Calculated properties

When Ag incorporated on the Cu sublattice (Ag_Cu) (site 1 of 3) in CoCu6 in R-3m (16.7% Ag substitution) is calculated with optB88-vdW, the electronic DOS in a window of about ±0.4 eV centered on the Fermi energy is 0.512 states/eV per atom, the spin polarization near the Fermi level is -39.53 %, the net magnetic moment of the simulation cell (spin only) is 1.504 Bohr magnetons and the maximum spin magnetic moment on a single atom is 1.522 Bohr magnetons.
We ran PBEsol on the (110) facet of AgCu3 in P4/mmm (3.8 Å thin film) and found that its electron work function is 4.71 eV.
We ran HISS on the (001) facet of Ni3Ge4 in C2/m (9.3 Å thin film) and found that its electronic DOS in a window of about ±0.2 eV centered on the Fermi energy is 0.353 states/eV per atom.
When NaTaN2 in I-42d is calculated with HSE06 (remark: doubtful), the orientationally averaged effective hole mass (harmonic average) is 1.239 m_0.
We ran MEAM (force field) on V2Pd3 in I4/mmm (remark: without LO-TO splitting) and found that its highest optical phonon frequency at Γ is 266 cm⁻¹.
When the (010) facet of YSc2CuAl3Ge2 in Amm2 (11.8 Å thin film) is calculated with r2SCAN, the electronic DOS in a window of about ±0.2 eV centered on the Fermi energy is 0.444 states/eV per atom.
When Ti2IrGe2 in P4/mnc is calculated with optB88-vdW, the electronic DOS in a window of about ±0.4 eV centered on the Fermi energy is 0.700 states/eV per atom.
When BaAgHgGa3 in P63/mmc is calculated with r2SCAN, the aggregate shear-wave velocity V_S is 1.778 km/s and the Debye temperature Θ_D from the average sound velocity is 209.1 K.
When the (110) surface of MgHfIr2 in Fm-3m (6.7 Å film) is calculated with MS1 (remark: doubtful: it includes the strain energy of another functional's geometry), the γ_surf is 2.28 J/m².
When Zn4SeSTe2 in I-4 is calculated with PBEsol, the orientationally averaged effective hole mass (harmonic average) is 0.251 m_0, the G_H is 27.41 GPa, the isotropic Young's modulus in the Voigt–Reuss–Hill (VRH) scheme is 71.33 GPa, the maximum zone-centre vibrational frequency of the computational cell is 289.6 cm⁻¹, the Zn2SeTe–Zn2STe mixing energy (I-42d endmembers as reference) is 1.176 meV/atom and the ν (Hill average) is 0.301.
We ran HSE06 on a neutral La vacancy in La2Rh3AuGa4 in P-4m2 (30-atom cell) and found that its electronic DOS in a window of about ±0.4 eV centered on the Fermi energy is 0.537 states/eV per atom.
We ran PBEsol on MgCuSb in Pnma and found that its electronic DOS in a window of about ±0.4 eV centered on the Fermi energy is 0.148 states/eV per atom.
When SnC6Si in I-4 is calculated with HSE06, the formation energy from the elements is 0.78 eV per atom.
When the (101) facet of Fe8Si in I4/mmm (12.5 Å thin film) is calculated with r2SCAN (remark: doubtful: this method may have relaxed the cell to another structure than the given one), the γ_surf is 2.59 J/m².
When the (11-20) facet of Ga4BAs4Sb in R3m (7.9 Å thin film) is calculated with HSE06 (remark: doubtful: it includes the strain energy of another functional's geometry), the γ_surf is 0.41 J/m².
We ran HSE06 on Sr3Al11 in C2/m and found that its electronic DOS in a window of about ±0.4 eV centered on the Fermi energy is 0.319 states/eV per atom.
We ran LDA on the (100) facet of AlZrTaO6 in P42nm (4.7 Å thin film) (remark: doubtful: it includes the strain energy of another functional's geometry) and found that its γ_surf is 1.54 J/m².
When Ir2Pt2Ni3 in C2/m is calculated with PBEsol, the average volume per atom is 12.9 Å3/atom.
When the (110) facet of L21 TiRu2Si (14.7 Å thin film) is calculated with PBEsol, the electronic DOS in a window of about ±0.2 eV centered on the Fermi energy is 0.310 states/eV per atom.
We ran HSE06 on the (110) facet of TiNb in I4/mmm (11.4 Å thin film) and found that its electronic DOS in a window of about ±0.2 eV centered on the Fermi energy is 1.075 states/eV per atom.
When thortveitite-type Zn2V2O7 is calculated with HSE06, the theoretical max. energy gap near E_F is 3.465 eV and the theoretical energy of the lowest unoccupied state relative to the highest occupied state is 3.465 eV.
We ran LDA on a 2D form of CdI2 in R-3m (3 layers thick) and found that its electron effective mass m* is 0.46 m_0.
When AuAgCuIn3 in C2/m is calculated with r2SCAN+SOC, the electronic DOS in a window of about ±0.4 eV centered on the Fermi energy is 0.317 states/eV per atom.
We ran r2SCAN on Sr substituting for W in W2B in I4/mcm (1 in 16) and found that its electronic DOS in a window of about ±0.4 eV centered on the Fermi energy is 0.477 states/eV per atom.
When a 2D form of HfTa2Se6 in C2/m (thickness 1 layer) is calculated with rVV10, the electronic DOS in a window of about ±0.2 eV centered on the Fermi energy is 0.560 states/eV per atom.
We ran DD-r2SCANH on ScIn6GaN8 in C2/m and found that its theoretical max. energy gap near E_F is 1.438 eV and its theoretical energy of the lowest unoccupied state relative to the highest occupied state is 1.438 eV.
When BaMn2Ge2 in I4/mmm is calculated with PBEsol, the electronic DOS in a window of about ±0.4 eV centered on the Fermi energy is 0.650 states/eV per atom, the spin polarization near the Fermi level is -39.02 % and the maximum spin magnetic moment on a single atom is 2.261 Bohr magnetons. In experiments on it, the ordered moment is 3.6 μB (for Mn, 2 K, neutron diffraction).
We ran LDA on the (110) facet of Zr4CN3 in P4/mmm (4.6 Å thin film) and found that its electronic DOS in a window of about ±0.2 eV centered on the Fermi energy is 0.472 states/eV per atom.
When Cl incorporated on the S sublattice (Cl_S) (next to 1 Hf and 2 V) in a sheet of Hf2VS4Te2 (site fraction 1/12) is calculated with HISS, the maximum spin magnetic moment on a single atom is 1.838 Bohr magnetons.
We ran r2SCAN on Hg substituting for Ag in AgCNS in Pnnm (1 in 8) and found that its net magnetic moment of the simulation cell (spin only) is 1 Bohr magnetons and its maximum spin magnetic moment on a single atom is 0.253 Bohr magnetons.
When the (110) facet of Ti2TaZn in P4/mmm (9.1 Å thin film) is calculated with PBEsol (remark: doubtful: the cells may differ in a second way, such as a distortion that only some of them made, so their differences needn't come from the stated change), the γ_surf is 2.13 J/m².
We ran optB86b-vdW+U on Co incorporated on the Zn sublattice (Co_Zn) in monoclinic ZnWO4 (site fraction 1/8) and found that its net magnetic moment of the simulation cell (spin only) is 3 Bohr magnetons and its maximum spin magnetic moment on a single atom is 2.787 Bohr magnetons.